Computed values

compound	space group	system	theory	remark	result	measured
MgTiPd4	Cmmm, orthorhombic	-	SevenNet-0 (machine-learned potential)	doubtful: it relaxed to a cell whose proportions differ from the given one's by over 8%	lowest optical phonon at the zone centre (negative if imaginary) -32.73 cm⁻¹	-
BaC2	C2/m	-	DFT (r2SCAN)	-	volume 23.4 Å³ per atom	-
NbSi5C6	P-4m2, tetragonal	-	DFT (r2SCAN)	-	bulk modulus 217 GPa	-
Ta2Sb2SO	P-1, triclinic	-	MACE-MPA-0 (machine-learned potential)	without LO-TO splitting	highest zone-center phonon 477 cm⁻¹	-
CoMoIrRh	Pmmm, orthorhombic	-	DFT (r2SCAN)	-	density 14.01 g/cm³; mean distance to the nearest neighbour 2.651 Å; lattice constant a 3.723 Å; lattice constant b 3.776 Å; lattice constant c 3.794 Å; mean distance from the Co site to its 12 nearest neighbours 2.662 Å	-
Nb8Mo	I4/mmm	-	PET-OMat-S (machine-learned potential)	without LO-TO splitting	highest zone-center phonon 192 cm⁻¹	-
Hf2BiAs	R-3m, rhombohedral	-	AM05	-	lowest optical phonon at the zone centre (negative if imaginary) 100.8 cm⁻¹	-
Pb2CdSn2S5	R-3m, rhombohedral	+1% biaxial strain in the (0001) plane	DFT-PBEsol	doubtful: the gap is so narrow that the bands may be crossed or inverted	calculated smallest direct gap 0.102 eV	-
KNbO3	Pm-3m	at 4 GPa	DFT (r2SCAN)	-	electron effective mass 0.41 electron masses	-
Cu2CdGeSe3Te	Cm, monoclinic	-	PET-MAD-S 1.6 (machine-learned potential)	-	bulk modulus 56 GPa	-
kesterite Cu2ZnSnSe4	I-4, tetragonal	-1% uniaxial strain along [100]	DFT-PBEsol	-	volume 22.7 Å³ per atom	unstrained Cu2ZnSnSe4 (I-42m): volume 22.93 Å³/atom (diffraction)
Na2YScTe4	P2/m, monoclinic	-	DFT-PBEsol	-	transverse speed of sound in a polycrystal 2.034 km/s; elastic Debye temperature 217.8 K	-